Within PBEsol, the (110) face of cubic AlCuPt (space group F-43m) (4.1 Å thin film) is found to have a work function φ of 4.71 eV. Within SG4, the (100) face of α-tungsten monoboride (7.8 Å thin film) is found to have a work function φ of 4.64 eV. Within HISS+SOC, the (11-20) face of hexagonal BiK2Rb (space group P-6m2) (12.4 Å thin film) is found to have an ionization energy of 2.38 eV. Au substituting for Zr (8-fold site) in Mn5Si3-type Zr5Si3 (space group P63/mcm) (1 in 20) was studied in optB88-vdW (remark: doubtful: it includes the strain energy of another functional's geometry), where its substitution energy E_sub equals 1.65 eV. The (100) face of tetragonal Co2DySi2 (space group I4/mmm) (7.7 Å thin film) was studied in PBEsol, where its work function φ equals 4.21 eV. Within TM, P_Ge (site 3 of 5) in orthorhombic Ge5Si8Sn (space group Imm2) (1 of 10 replaced) (remark: doubtful: it includes the strain energy of another functional's geometry) is found to have a substitution energy E_sub of 0.45 eV. The (100) face of orthorhombic HgMg2Te5Zn2 (space group Imm2) (8.9 Å thin film) was studied in HISS, where its electron affinity χ equals 3.33 eV. Within PBEsol, the (100) face of tetragonal CoNiPt2 (space group I4/mmm) (5.7 Å thin film) is found to have a work function φ of 5.32 eV. tetragonal Mn2NbV (space group P4/mmm) was studied in PBEsol, where its minimum optical phonon frequency ω_min at the Γ point (imaginary modes negative) equals 138.4 cm-1. Within PBEsol, the (11-20) face of hexagonal AsSr (space group P-6m2) (12.0 Å thin film) is found to have a calculated Eg of 0.00 eV. Within PBEsol, Al substituting for Si in Ti2Mn2Ir2GaSi (space group P-4m2) (1 in 4) is found to have a density of states N(E) averaged over approximately EF ± 0.4 eV of 0.762 states/eV per atom, a spin polarization P close to the Fermi level of -49.15 %, a total magnetic moment per cell of 4.239 μB and a largest atomic spin magnetic moment of 0.638 μB. The (110) face of tetragonal Ir4Mn (space group I4/m) (8.5 Å thin film) was studied in HISS (remark: not the ground state), where its calculated Eg equals 0.00 eV. Within LDA, tetragonal AlPt3 (space group P4/mbm) (remark: doubtful: it includes the strain energy of another functional's geometry) is found to have a formation energy of -0.72 eV/atom. In experiments on it, the formation enthalpy is -280 kJ/mol, or -0.7255 eV/atom (quoted from the de Boer 1988 and Pretorius 1991 compilations). Within HSE06, Ca_Mg in hexagonal Ga3Mg3Pd2Rh (space group P-62m) (1 of 9 replaced) is found to have a substitution energy E_sub of -0.03 eV. Within r2SCAN, rhombohedral AgIrO6Pd2 (space group R3) is found to have a density of states N(E) averaged over approximately EF ± 0.4 eV of 0.589 states/eV per atom, a shear modulus (VRH average) of 21.24 GPa, a Young's modulus E in the Hill approximation of 61.03 GPa, a second-order elastic constant C11 of 247.6 GPa, a second-order elastic constant C12 of 159.2 GPa and a second-order elastic constant C13 of 129.8 GPa. The (001) face of tetragonal MgSbZr (space group I4/mmm) (22.1 Å thin film) was studied in r2SCAN, where its surface energy σ equals 0.57 J m-2. tetragonal CuPdSn (space group I4/mmm) was studied in PBEsol, where its B0 equals 133 GPa. Neutral Vac_Ti in orthorhombic HfO8Ti2W (space group C222) (36-atom cell, μi = μi(pure element)) was studied in PBEsol (remark: doubtful), where its E_form equals 2.53 eV. A neutral Ru-on-Zn antisite in RuNi6Zn (space group P4/mmm) (32-atom cell) was studied in r2SCAN, where its density of states N(E) averaged over approximately EF ± 0.4 eV equals 0.751 states/eV per atom, its spin polarization P close to the Fermi level equals -39.06 %, its total magnetic moment per cell equals 25.41 μB and its largest atomic spin magnetic moment equals 1.730 μB. The (010) face of orthorhombic F8Ni2SrZn (space group Cmmm) (10.5 Å thin film) was studied in HSE06, where its avg. NN distance rNN equals 2.029 Å, its geometric slab thickness excluding atomic radii equals 9.481 Å and its smallest interatomic separation equals 1.940 Å. The (001) surface of Zr4N5 (space group C2/m) (20.4 Å film) was studied in HSEsol, where its work function φ equals 3.46 eV. Within HSE06, Be3ZnTe4 (space group P-43m) is found to have a calculated Eg of 2.65 eV. Within r2SCAN+rVV10, rhombohedral MoO2Sc (space group R-3m) is found to have a volume per atom of 12.5 Å3/atom. Within PBEsol, the (110) surface of Co3Al (space group Fm-3m) (4.0 Å film) is found to have a work function φ of 4.82 eV. The (001) surface of EuH2 (space group Pnma) (13.8 Å film) was studied in r2SCAN, where its electron affinity χ equals 1.71 eV. Within r2SCAN+SOC, the (100) face of tetragonal BaMg2Si2 (space group I4/mmm) (11.5 Å thin film) (remark: doubtful) is found to have a density of states N(E) averaged over approximately EF ± 0.2 eV of 0.338 states/eV per atom. Within r2SCAN, a (101) surface slab of Al5Co4Ru (slab thickness ca. 11 Å, Miller indices {510} in the underlying cubic lattice, Cu substitution at the outermost Al positions) (remark: doubtful) is found to have a density of states N(E) averaged over approximately EF ± 0.2 eV of 0.366 states/eV per atom, a spin polarization P close to the Fermi level of -8.10 % and a largest atomic spin magnetic moment of 1.862 μB. Within sX-LDA, the (100) face of orthorhombic Al3GaInP5 (space group Imm2) (7.8 Å thin film) is found to have an ionization energy of 5.89 eV. A (010) surface slab of CoNi3Pt3 (roughly 7 angstroms thick, using the ordered phase's crystallographic axes, outermost platinum atoms replaced by gold) was studied in PBEsol, where its calculated Eg equals 0.00 eV. Neutral Pd_Pt in rhombohedral Pd3Pt3Rh (space group R-3) (28-atom cell, μi = μi(pure element)) was studied in PBEsol, where its E_form equals 0.06 eV. Ru_Ir in monoclinic IrSi2Ti2 (space group C2/m) (1 of 6 replaced) was studied in LDA (remark: doubtful: it includes the strain energy of another functional's geometry), where its substitution energy E_sub equals 0.46 eV. Within PBEsol, CuCrO4 (space group Cmcm) is found to have a lattice constant a of 5.462 Å, a lattice parameter b of 8.095 Å, a c lattice constant of 6.241 Å, a theoretical density of 4.321 g/cm³, an avg. NN distance rNN of 1.704 Å and an average distance from Cu to its 6 nearest neighbors of 2.024 Å. In the lab, CuCrO4 (Cmcm) shows a = 5.439, b = 8.972, c = 5.89 Å (CrVO4 structure type, orthorhombic, 300 K, Cmcm setting, x-ray powder diffraction, on the paper's own axes).